MACE-MPA-0 (machine-learned potential) predicts that Mo₅Nb₂Ti (Cm) has a K0 of 253 GPa.

PBE predicts that InAlO3 (R3c) has a K0 of 165 GPa.

SevenNet-l3i5 (machine-learned potential) predicts that ordered Ge₀.₃Si₀.₇ (Cm) has a K0 of 84 GPa.

r²SCAN predicts that InGa2N3 (P63mc) has a K0 of 171 GPa.

PET-OMAD-S (machine-learned potential) predicts that NbSi₈TiZr₂ (Amm2) has a K0 of 136 GPa.

PET-OMat-S (machine-learned potential) predicts that BaClHfP (R3m) has a K0 of 41 GPa.

LDA predicts that GaAlP2 (P3m1) has a K0 of 89 GPa.

vdW-DF-cx predicts that IMg₂P (R3m) has a K0 of 27 GPa.

PBEsol gives Sn3N4 (P31c) a K0 of 118 GPa. Experimentally, Sn3N4 (γ, spinel, Fd-3m) has a bulk modulus of 149 GPa (equation of state).

r2SCAN+rVV10 predicts that Co₂Mo (Fd3̄m) (remark: doubtful) has a K0 of 229 GPa.

SevenNet-0 (machine-learned potential) predicts that Al₂BiLuO₆ (P4/mmm) has a K0 of 211 GPa.

r²SCAN gives Heusler MnNi₂Sb (Fm3̄m) a K0 of 149 GPa.

r²SCAN gives tantalum nitride (P6̄2m) a K0 of 327 GPa. Experiment gives it a bulk modulus of 288 GPa (powder, synchrotron X-ray diffraction in a diamond anvil cell).

PET-MAD-S 1.6 (machine-learned potential) predicts that Hf3N4 (I-43d) has a K0 of 143 GPa. In experiments on Hf3N4 (cubic (c-Hf3N4), I-43d), the bulk modulus is 227 GPa.

PBEsol gives NaCl-type lanthanum bismuthide a K0 of 52 GPa. As measured, it has a bulk modulus of 52 GPa (rock salt (B1), powder, high-pressure synchrotron XRD).

r²SCAN predicts that ordered Zr₀.₅Hf₀.₅N (P4/mmm) has a K0 of 273 GPa.

MACE-MPA-0 (machine-learned potential) gives CoPt (Imm2) a K0 of 239 GPa.

SevenNet-0 (machine-learned potential) predicts that Sr2Ca2As2O (Imm2) has a K0 of 43 GPa.

MACE-MPA-0 (machine-learned potential) gives As₄Ga₃In₃P₂ (Pm) a K0 of 60 GPa.

PET-OMat-S (machine-learned potential) gives barium aluminum niobate (P4/mmm) a K0 of 151 GPa.

r²SCAN predicts that Sn2SiN4 (Fd-3m) has a K0 of 230 GPa.

MACE-MPA-0+D3(BJ) (machine-learned potential) predicts that BaPbHf2O6 (Pmm2) has a K0 of 161 GPa.

PBEsol predicts that CaGa2 (Fd-3m) has a K0 of 56 GPa.

MACE-MPA-0 (machine-learned potential) predicts that C₆MoTa₅ (Cmmm) has a K0 of 384 GPa.

Stillinger-Weber (force field) gives ordered HgS₀.₆Se₀.₄ (I4̄m2) (with the lattice vectors of Cd₅S₃Se₂) a K0 of 64 GPa.

PBE predicts that fcc barium has a K0 of 8 GPa. As measured, Ba (Im-3m) has a bulk modulus of 10.3 GPa (300 K).

MACE-MPA-0 (machine-learned potential) gives InN₄Sc₂Y (I4̄m2) a K0 of 182 GPa.

LDA predicts that Ga2Al2As3Sb (Pm) has a K0 of 69 GPa.

MACE-MPA-0 (machine-learned potential) predicts that Ca₂GeO₆Ti (R3) has a K0 of 135 GPa.

GFN1-xTB (tight binding) predicts that zinc-blende Sn₀.₅Ge₀.₅ has a K0 of 65 GPa.

PBE gives AlGaO₃ (R32) (with the lattice vectors of InAlO₃) a K0 of 105 GPa.

r²SCAN predicts that As₃GaIn₂ (P3m1) (with the lattice vectors of In₂GaSb₃) has a K0 of 16 GPa.